Computed values

Measurements on HgMn (Pm-3m) find a formation enthalpy of -1 kcal/mol, or -0.0217 eV/atom. According to r²SCAN, B2 HgMn has a heat of formation of 0.0 eV/atom.
Measurements on Al2SrH2 (P-3m1) find a volume of 16.75 Å³/atom (diffraction). According to r²SCAN, Al₂SrH₂ (space group P3̄m1, #164) has an atomic volume of 17 Å³/atom.
According to r2SCAN+rVV10, with independent particles, Heusler Co2TiSn (space group Fm-3m) has a film k at 365 nm of 3.15 and a real part of the film's complex refractive index at 365 nm of 3.09.
At the r2SCAN+rVV10 level, Si2TeSe (space group Pm) shows an atomic volume of 24 Å³/atom.